PET-MAD-S 1.6 (machine-learned potential) predicts that Ti2Ru3IrAl2 [No. 119] (remark: without LO-TO splitting) has a top optical phonon of 383 cm-1.
DFT (r2SCAN) gives TmBi2O4Br [No. 123] (-1.5% biaxial strain parallel to (001)) a volume of 16.9 Å³/atom. In the lab, unstrained TmBi2O4Br (P4/mmm) shows a volume of 16.95 Å³/atom (diffraction).
DFT (PBEsol) predicts that InGa3Al2P2As4 [No. 1] (remark: doubtful) has a static permittivity of 13.7.
DFT-LDA gives RhPt [P4/nmm] a density of states within about 0.2 eV of the Fermi level of 1.598 states/eV per atom and a mean Fermi velocity of 3.548 10⁵ m/s.
hybrid DFT (HSE06) predicts that ZrSnO4 [No. 14] has a calculated smallest direct gap of 4.360 eV.
MS0 gives RbK3Na4S4 [No. 107] a mean electron mass of 0.33 m_e.
MACE-MPA-0 (machine-learned potential) gives LaHgHfBi3 [No. 11] a lowest optical phonon at the zone centre (negative if imaginary) of 26.55 cm⁻¹.
DFT (PBEsol) predicts that Ca2Sn2SbP [P4mm] has a volume of 27.8 Å³/atom.
SCAN gives ZrTiW [No. 74] a density of states within about 0.2 eV of the Fermi level of 1.356 states/eV per atom.
DFT (r2SCAN) gives ScSnIO6 [No. 149] (-1.2% biaxial strain parallel to (0001)) a static permittivity of 57.3.
DFT (PBEsol) gives MgTiZnGa [No. 47] a density of states within about 0.2 eV of the Fermi level of 0.455 states/eV per atom, a mean Fermi velocity of 4.330 10⁵ m/s, a shear modulus (Hill average) of 61.96 GPa, a Young's modulus (Hill average) of 152.3 GPa, a Poisson's ratio (Hill average) of 0.229 and a longitudinal speed of sound in a polycrystal of 5.677 km/s.
DFT-LDA gives monoclinic HfO2 [P21/c] (at 4 GPa) a volume of 10.9 Å³/atom. As measured, HfO2 (P21/c) at ambient pressure has a volume of 11.53 Å³/atom (diffraction).
hybrid DFT (HSE06) predicts that LiRhPdZn [No. 216] has a volume of 13.2 Å³/atom.
DFT (PBEsol) predicts that Y2GeO5 [No. 36] (ε_biax = +2% in the (001) plane, all other strains zero) has a lowest optical phonon at the zone centre (negative if imaginary) of 84.66 cm⁻¹, a mean electronic relative permittivity of 4.036 and a long-wavelength refractive index (mean over directions) of 2.009. In experiments on unstrained Y2GeO5 (phase not stated), the refractive index is 1.848.
r2SCAN+rVV10 predicts that Sn3TeSe5 [No. 146] (+1.5% biaxial strain parallel to (0001)) has an energy relative to the unstrained cell of 4.420 meV/atom and a mean in-plane stress, positive in tension of 1.676 GPa.
rev-vdW-DF2 gives 2H-MoTe2 [P63/mmc] (+1% uniaxial strain along [11-20]) an energy relative to the unstrained cell of 0.833 meV/atom and a uniaxial stress, positive in tension of 1.078 GPa.